DFT results

crystal & space group & case & measured & functional & remark & result \\
\hline
cubic Au1 K1 & Fm$\bar{3}$m & - & - & ωB97X & - & calculated band gap 6.15 eV \\
cubic Ga1 Ni1 P1 & F$\bar{4}$3m & - & - & PBEsol & - & DOS near E$_{F}$ (about ±0.2 eV) 0.298 states/eV per atom; average v$_{F}$ 6.343 10⁵ m/s; G$_{VRH}$ 32.22 GPa; Young's modulus (Voigt–Reuss–Hill average) 89.74 GPa; elastic modulus C$_{11}$ 166.5 GPa; elastic modulus C$_{12}$ 125.2 GPa \\
trigonal Al1 Ga1 N1 P1 & P3m1 & ε_[11$\bar{2}$0] = -1.5%, uniaxial & - & rSCAN & - & calculated band gap 0.00 eV \\
rhombohedral Ba2 Co1 Ga1 & R3m & - & - & r2SCAN & - & a 4.290 angstrom; c 26.80 angstrom; mass density 4.704 g/cc; average nearest-neighbor distance 2.894 angstrom; shortest bond length from Co to its first coordination sphere 2.477 angstrom; longest Co–neighbour distance in the first coordination sphere 2.477 angstrom \\
spinel Ni$_{2}$GeO$_{4}$ & - & at a pressure of 16 GPa & Ni2GeO4 (cubic, Fd-3m) at ambient pressure: ordered moment = 2.2 μB (for Ni, 4.2 K) & MS-B86bl & - & maximum spin magnetic moment on a single atom 1.640 μB \\
TaMoPd2 & Cmmm & - & - & r2SCAN & - & DOS near E$_{F}$ (about ±0.2 eV) 0.649 states/eV per atom; average v$_{F}$ 4.292 10⁵ m/s; intraband plasma frequency ω$_{p}$ (isotropic average) 5.353 eV; ⟨ρλ⟩ (orientational average) 9.689 10⁻¹⁶ Ω m² \\
MgCdHgZnS4 & Pm & - & - & WC & doubtful: it includes the strain energy of another functional's geometry & E$_{f}$ -0.76 eV atom⁻¹ \\
Ga2AlBP4 & R3m & - & - & PBEsol & - & E$_{f}$ -0.27 eV atom⁻¹ \\
InRh2NiC & P4/mmm & - & - & HSE06 & - & elastic modulus C$_{33}$ 317.8 GPa; elastic modulus C$_{44}$ 41.76 GPa; isotropic Poisson ratio (VRH) 0.354; v$_{L}$ (polycrystal) 5.676 km s⁻¹; speed of sound (shear waves, polycrystal) 2.695 km s⁻¹; θ$_{D}$^el 386.4 K \\
CsCaN3O6 & R3 & - & - & r²SCAN0+SOC & - & volume 15.3 Å³ per atom \\
cubic Ca3 Ga1 O1 & Pm$\bar{3}$m & (001) biaxial strain, ε$_{∥}$ = +1.6%, ε$_{⊥}$ = 0 & - & LDA & without LO-TO splitting & highest optical phonon frequency at Γ 333 cm-1 \\
rhombohedral B2 Re1 & R$\bar{3}$m & (10$\bar{1}$0) biaxial strain, ε = +1.6% & - & PBEsol & - & calculated band gap 0.00 eV \\
rhombohedral Mg1 Te1 & R3m & at a pressure of 2 GPa & Mg1 Te1 (F-43m) at ambient pressure: band gap = 3.6 eV & LC-ωPBE & - & calculated band gap 8.06 eV \\
Zn3ZrTi2N6 & P31m & - & - & LC-ωPBE & doubtful: it includes the strain energy of another functional's geometry & alloy formation enthalpy from the P3m1 parent compounds ZnZrN$_{2}$ and ZnTiN$_{2}$ 12.25 meV/atom \\
tetragonal Al1 Mo2 W1 & P4$_{2}$/mmc & - & - & PET-OMAD-S (machine-learned potential) & - & lowest optical phonon frequency at Γ (imaginary shown as negative) 127.2 cm-1 \\
antiperovskite Ti$_{3}$AlC & - & ε_[110] = +0.75%, uniaxial & - & r²SCAN-L & - & DOS near E$_{F}$ (about ±0.2 eV) 0.604 states/eV per atom; strain-induced change in total energy 0.531 meV/atom; uniaxial stress σ (positive in tension) 1.775 GPa \\
trigonal Cs2 K1 Nb2 O8 Y1 & P3m1 & - & - & r2SCAN & - & static dielectric constant κ 10.8 \\
trigonal O2 S2 Ti3 Zr1 & P3m1 & - & - & HSE06 & - & DOS near E$_{F}$ (about ±0.2 eV) 0.496 states/eV per atom \\
orthorhombic Ag1 Bi1 Na2 & Cmcm & - & - & LDA & - & CBM effective mass 0.13 m_0 \\
rhombohedral K1 S2 Sc1 & R$\bar{3}$m & - & volume = 22.76 Å³/atom (292 K, diffraction) & PBEsol & - & volume 22.3 Å³ per atom \\
trigonal Ag2 Cl6 Hf1 & P$\bar{3}$1m & - & - & vdW-DF2 & - & elastic modulus C$_{44}$ 2.07 GPa; isotropic Poisson ratio (VRH) 0.373 \\
orthorhombic Mg2 O4 Pd1 & Cmmm & - & - & r2SCAN & - & hole effective mass (harmonic mean over directions) 1.913 m_0 \\
3R-MoS$_{2}$ & - & - & - & PBEsol+DMFT & - & calculated band gap 0.92 eV \\
triclinic As2 O1 S1 Se1 & P1 & - & - & PBEsol & - & lowest optical phonon frequency at Γ (imaginary shown as negative) 44.92 cm-1 \\
monoclinic Hf1 Na2 O3 & C2/c & - & - & AM05+U & - & CBM effective mass 0.51 m_0 \\
trigonal As3 Ga6 N1 P2 & P3m1 & - & - & r²SCAN+SOC & - & E$_{f}$ -0.34 eV atom⁻¹ \\
hexagonal Cu3 Zn1 & P6$_{3}$/mmc & - & - & r2SCAN & - & a 5.129 angstrom; c 4.177 angstrom; mass density 8.936 g/cc; average nearest-neighbor distance 2.549 angstrom \\
hexagonal Cu1 Ni2 Ru1 & P$\bar{6}$m2 & (11$\bar{2}$0) biaxial strain, ε = +1% & - & PBEsol & - & volume 11.7 Å³ per atom \\
trigonal Br3 K1 Rb2 & P$\bar{3}$m1 & - & - & HSE06 & - & calculated smallest direct gap 5.426 eV \\
monoclinic Ag1 Cu2 Pt1 & P2/m & - & - & EAM (force field) & - & G$_{VRH}$ 42.50 GPa; Young's modulus (Voigt–Reuss–Hill average) 114.7 GPa; isotropic Poisson ratio (VRH) 0.350; v$_{L}$ (polycrystal) 3.751 km s⁻¹; speed of sound (shear waves, polycrystal) 1.802 km s⁻¹; θ$_{D}$^el 252.5 K \\
orthorhombic As1 Rb1 & Cmcm & - & - & TASK & - & DOS near E$_{F}$ (about ±0.2 eV) 0.429 states/eV per atom \\
K2NaLiZn2Te4 & C222 & - & - & r2SCAN & - & lowest optical phonon frequency at Γ (imaginary shown as negative) 55.19 cm-1; average ε$_{∞}$ 5.534; orientationally averaged refractive index in the long-wavelength limit 2.352 \\